Simulation summary

MACE-MPA-0 (machine-learned potential) predicts that Ga2PdNiZr8 [P422, no. 89] has a modulus of rigidity (Hill average) of 34.54 GPa, a Young's modulus (Voigt–Reuss–Hill average) of 93.57 GPa, a stiffness matrix element C11 of 157.0 GPa, a stiffness matrix element C12 of 99.50 GPa, a stiffness matrix element C13 of 77.75 GPa and a stiffness matrix element C33 of 146.3 GPa.

r²SCAN+SOC predicts that LiPtSr2 [R3m, no. 160] (on the lattice of Sr2PtZn) (remark: doubtful) has a Fermi-surface average of vF of 4.338 10⁵ m/s.

r2SCAN predicts that Sc3Y3P2As3Sb [Cm, no. 8] (remark: doubtful: it includes the strain energy of another functional's geometry) has an enthalpy of formation of -1.60 eV atom⁻¹.

MACE-MPA-0 (machine-learned potential) gives Cs3FeO4 [I4/mmm] a lowest optical phonon frequency at Γ (imaginary shown as negative) of -96.21 cm⁻¹.

r2SCAN predicts that mercury tungstate [Cmcm, no. 63] has an enthalpy of formation of -1.63 eV atom⁻¹. In the lab, HgWO4 (C2/c) shows a formation enthalpy of -937 kJ/mol (298 K).

PET-OMat-S (machine-learned potential) predicts that Ni4Co3 [R3, no. 146] has a bulk modulus B of 178 GPa.

HSE06 gives In4Fe3Mn2 [P-3m1, no. 164] (at 12 GPa) a net magnetization of 1.75 μB per atom.

r2SCAN predicts that Rh3CuAl4 [Pmmm] has a volume of 13.2 Å³ per atom.

PET-OMat-S (machine-learned potential) predicts that ordered In0.125Al0.875As0.875Sb0.125 [Cm, no. 8] has a Debye temperature from elastic constants of 341.0 K.

PBEsol predicts that PdRhP [P4/nmm, no. 129] has a stiffness matrix element C33 of 389.1 GPa, a stiffness matrix element C44 of 39.48 GPa, a polycrystalline Poisson's ratio ν (Hill average) of 0.356, a longitudinal sound speed in the polycrystalline material of 5.485 km s⁻¹, an aggregate shear-wave velocity VS of 2.596 km s⁻¹ and a Debye temperature from elastic constants of 360.4 K.

HSE06 predicts that germanium carbide [P3m1, no. 156] (at 6 GPa) has a theoretical direct band gap of 4.375 eV.

HSE06 predicts that iron antimonate [I4_1md, no. 109] (+2.4% biaxial strain in the (001) plane) has a theoretical band-gap energy of 2.85 eV.

HSE06 predicts that SnSrBaO4 [Cmc2_1, no. 36] has an enthalpy of formation of -2.45 eV atom⁻¹.

r2SCAN gives Co3Sr2O5 [Cmmm, no. 65] a net magnetization of 0.65 μB per atom.

SOGGA11 predicts that Sn2Cu3NiCo2 [Pm, no. 6] (-1% uniaxial strain along [001]) has a net magnetization of 0.18 μB per atom.

r2SCAN gives MnCo2Al [Fm-3m] (+1.6% biaxial strain in the (110) plane, other dimensions held) a net magnetization of 1.04 μB per atom. In the lab, unstrained MnCo2Al (Fm-3m) shows a saturation moment per atom of 1.018 μB.